Simulation summary

Compound & Space group & System & lab value & Theory & Remark & Theoretical band gap [eV] \\
\hline
ordered Cd0.25Zn0.75O & P3m1, trigonal & on the lattice of MgZn3O4 & Cd0.25Zn0.75O (alloy, P63mc): band gap 2.46 eV (film, near-band-edge luminescence) & DFT-PBEsol & doubtful: the gap is so narrow that the bands may be crossed or inverted & 0.11 \\
rutile TiO2 & P42/mnm, tetragonal & +1.5% shear strain between [001] and [100] & unstrained TiO2 (rutile, P42/mnm): band gap 3.02 eV (direct) & GW (G0W0@PBE) & - & 3.11 \\
Mo4S4SeTe3 & P3m1 & - & - & revPBE & - & 0.00 \\
SnSi6Ge7 & R3m, rhombohedral & +2% uniaxial strain along [0001], other dimensions held & - & GFN1-xTB (tight binding) & - & 0.00 \\
MgSn4S3Se2 & Cm, monoclinic & - & - & DFT-PBE & doubtful: the gap is so narrow that the bands may be crossed or inverted & 0.14 \\
ordered Sn0.25Ge0.25Si0.5O2 & C2, monoclinic & +0.8% uniaxial strain along [100] & - & HSE06@PBE & - & 5.34 \\
Pb2SnSe3 & Immm & - & Pb2SnSe3 (alloy, Fm-3m): band gap 0.1 eV (film, doped, 2 K, infrared Landau-level magneto-spectroscopy) & DFT-PBE & doubtful: so small a gap may close between the k-points & 0.03 \\
rocksalt NbN & - & - & band gap 0 eV (δ, cubic, a metal, no gap) & WC & - & 0.00 \\